With PW91, we obtain for the (101) surface of phi-AgIn₂ (thickness t = 8.9 Å) a work function Φ of 3.77 eV.
With r2SCAN meta-GGA, we obtain for the (001) surface of rock-salt CsBr [Fm-3m] (7.2 Å film) (remark: doubtful: it includes the strain energy of another functional's geometry) a surface energy per unit area of 0.09 J/m².
With MACE-MPA-0 (machine-learned potential), we obtain for the (001) surface of α-Sr2VO4 [I4/mmm] (6.4 Å film) a surface energy per unit area of 0.61 J/m².
With DFT (PBEsol), we obtain for Ni5Pd3Si2Ge6 [Pm] a D(E) averaged from about 0.4 eV below to about 0.4 eV above E_F of 0.323 states/eV per atom and a mixing enthalpy with respect to P21/m Pd₄SiGe₃ and P21/m Ni₄SiGe₃ of 26.95 meV/atom.
Calculations on the (110) surface of L10-ordered MnGa (thickness t = 7.6 Å) with DFT (PBE) (remark: doubtful: it includes the strain energy of another functional's geometry) yield a surface energy per unit area of 1.39 J/m².
Calculations on a neutral zinc vacancy in MgCdZnO₃ [P3m1, #156] (24-atom host supercell) with PBE+D3 yield a net spin magnetic moment per cell of 2 μ_B and a largest on-site spin moment of 0.236 μ_B.
Calculations on the (112̄0) surface of Cd₂PI [R3m, #160] (thickness t = 4.3 Å) with r2SCAN meta-GGA yield a CBM depth below vacuum of 3.23 eV.
Calculations on a germanium substitutional on silicon (10-fold site) in CoNiSi₄ [R3̄m, #166] (1/16 substitution) with r2SCAN meta-GGA yield a D(E) averaged from about 0.4 eV below to about 0.4 eV above E_F of 0.176 states/eV per atom.
With PBE0@PBE, we obtain for vacancy-ordered double perovskite Rb2SnBr6 [Fm-3m] a calculated lowest direct band-gap energy E_dir of 3.051 eV.
With GLLB-SC, we obtain for a 2D sheet of WMoS₂Se₂ [Cm, #8] (N = 2 layers) a calculated lowest direct band-gap energy E_dir of 1.889 eV. In the lab, WMoS2Se2 (alloy, P63/mmc) shows an optical gap of 1.74 eV (nanostructure, UV-Vis absorbance).
With DFT (PBE), we obtain for ZnSiN₂ [R3m, #160] (remark: doubtful) a static dielectric constant ε_0 of 11.4.
Calculations on ordered Hf₀.₅Ti₀.₅Ge [P2₁/m, #11] with DFT (PBEsol) yield a lattice constant a of 5.203 Å, a lattice parameter b of 3.803 Å, a c lattice constant of 6.782 Å, a ρ of 9.198 g cm⁻³, an average nearest-neighbor distance ⟨d_NN⟩ of 2.611 Å and a lattice parameter β (conventional cell) of 90.44 deg.